{"formula": "HfCuP", "sg": "P-6m2", "xc": "HISS+SOC", "density of states within about 0.2 eV of the Fermi level [states/eV per atom]": 0.068}
{"formula": "CdSiBr₆", "sg": "R-3, rhombohedral", "xc": "SG4", "remark": "without LO-TO splitting", "highest zone-center phonon frequency [cm-1]": 311}
{"formula": "SiP", "sg": "R3m, rhombohedral", "observed": "SiP (Cmc21): volume 20.64 Å³/atom (293 K, diffraction)", "xc": "PET-MAD-S 1.6+D3(BJ) (machine-learned potential)", "volume [Å³/atom]": 20.2}
{"formula": "FeCo₂Ga", "sg": "Fm-3m, cubic", "case": "biaxially strained by +1.6% in the (001) plane", "xc": "HSE03", "lowest optical phonon at the zone centre (negative if imaginary) [cm⁻¹]": 188.5}
{"formula": "In2BiTe", "sg": "R-3m", "xc": "HSE", "formation energy [eV/atom]": -0.15}
{"formula": "Ba₂BiTaO₆", "sg": "R-3, rhombohedral", "case": "biaxially strained by +1% in the (10-10) plane", "observed": "Ba2BiTaO6 (R-3): band gap 3.2 eV (film, 40 nm, optical absorption)", "xc": "HISS", "remark": "doubtful: the cells may differ in a second way, such as a distortion that only some of them made, so their differences needn't come from the stated change", "calculated smallest direct gap [eV]": 4.071}
{"formula": "ordered Si₀.₃Ge₀.₇", "sg": "R3m, rhombohedral", "xc": "r²SCAN", "mean electron effective mass [m_e]": 0.27}
{"formula": "YHBrI", "sg": "P6₃mc, hexagonal", "xc": "evGW@r2SCAN", "calculated smallest direct gap [eV]": 5.645}
{"formula": "ordered Sn₀.₄Ge₀.₆", "sg": "Imm2, orthorhombic", "xc": "r2SCAN+rVV10", "density of states within about 0.4 eV of the Fermi level [states/eV per atom]": 0.078}
{"formula": "TlPbGaF6", "sg": "P3", "xc": "WC", "hole mass (harmonic mean over directions) [m_e]": 1.569}
{"formula": "LaYGeSe", "sg": "R3m, rhombohedral", "xc": "PET-MAD-S 1.6 (machine-learned potential)", "elastic constant C44 [GPa]": 44.40, "Poisson's ratio (Hill average)": 0.243, "longitudinal speed of sound in a polycrystal [km/s]": 4.301, "transverse speed of sound in a polycrystal [km/s]": 2.506, "elastic Debye temperature [K]": 273.7}
{"formula": "InGa₃Te₃S", "sg": "P3m1, trigonal", "case": "biaxially strained by -1% in the (0001) plane", "xc": "MN15", "calculated smallest direct gap [eV]": 2.629}